Simulation summary

Ru4Mn in R-3m, no. 166, at 4.5 GPa
functional: DFT-LDA
DOS near EF (about ±0.2 eV): 1.245 states/eV per atom
largest on-site spin moment: 0.001 μB

Mn3Sn in P63/mmc, no. 194, spins alternating (0001) planes
functional: RPBE
DOS near EF (about ±0.2 eV): 0.688 states/eV per atom
largest on-site spin moment: 2.077 μB
observed: Mn3Sn (P63/mmc): ordered moment 3 μB (for Mn, by neutron diffraction)

RhCuAl4 in P4/mmm, no. 123, at 3 GPa
functional: DFT-LDA
DOS near EF (about ±0.2 eV): 0.459 states/eV per atom

TaAl2 in Fm-3m, no. 225
functional: revPBE
DOS near EF (about ±0.2 eV): 1.083 states/eV per atom
average Fermi velocity: 3.522 10⁵ m/s

Ga3NPAs in Cm, no. 8, -1% biaxial strain in the (001) plane
functional: GGA-PBEsol
DOS near EF (about ±0.2 eV): 0.022 states/eV per atom
elastic strain energy: 1.993 meV atom⁻¹
mean in-plane stress (negative in compression): -1.799 GPa

Fe2CoNi in P4/mmm, no. 123, +1% biaxial strain in the (100) plane, other dimensions held
functional: TPSS
DOS near EF (about ±0.2 eV): 1.153 states/eV per atom
average Fermi velocity: 2.452 10⁵ m/s
spin polarisation in the vicinity of the Fermi level: -74.65 %
largest on-site spin moment: 2.744 μB

Ti2TaHfSi4 in Pmmm, no. 47
functional: DFT-LDA
DOS near EF (about ±0.2 eV): 0.549 states/eV per atom

WHfSe2Te2 in P-6m2, no. 187, +2% uniaxial strain along [11-20], other dimensions held
functional: PBE+D3(BJ)
DOS near EF (about ±0.2 eV): 0.614 states/eV per atom
elastic strain energy: 1.451 meV atom⁻¹
uniaxial stress σ (positive in tension): 0.916 GPa

NiAuSn8 in C222
functional: r2SCAN meta-GGA
DOS near EF (about ±0.2 eV): 0.362 states/eV per atom

In3N2As in Imm2, no. 44, +1% biaxial strain in the (001) plane
functional: GGA-PBEsol
DOS near EF (about ±0.2 eV): 0.087 states/eV per atom
elastic strain energy: 1.071 meV atom⁻¹
mean in-plane stress (negative in compression): 0.995 GPa

Pb3CGe2 in P3m1
functional: PW91
DOS near EF (about ±0.2 eV): 0.278 states/eV per atom

Mn3HgSeSTe2 in P3m1, no. 156
functional: GGA-PBEsol
remark: doubtful
DOS near EF (about ±0.2 eV): 0.312 states/eV per atom
spin polarisation in the vicinity of the Fermi level: -43.76 %

TiNb3Ru4 in P4/mmm, no. 123, -3.6% biaxial strain in the (001) plane, other dimensions held
functional: r2SCAN meta-GGA
DOS near EF (about ±0.2 eV): 0.996 states/eV per atom

ordered Ge0.5Si0.5N in P-6m2, no. 187
functional: rev-vdW-DF2
DOS near EF (about ±0.2 eV): 0.467 states/eV per atom
average Fermi velocity: 4.955 10⁵ m/s

CSi3 in C2, no. 5
functional: PBE+SOC
DOS near EF (about ±0.2 eV): 0.255 states/eV per atom

Y2CuO4 in I4/mmm, no. 139, at 4 GPa
functional: MS2
remark: doubtful
DOS near EF (about ±0.2 eV): 0.093 states/eV per atom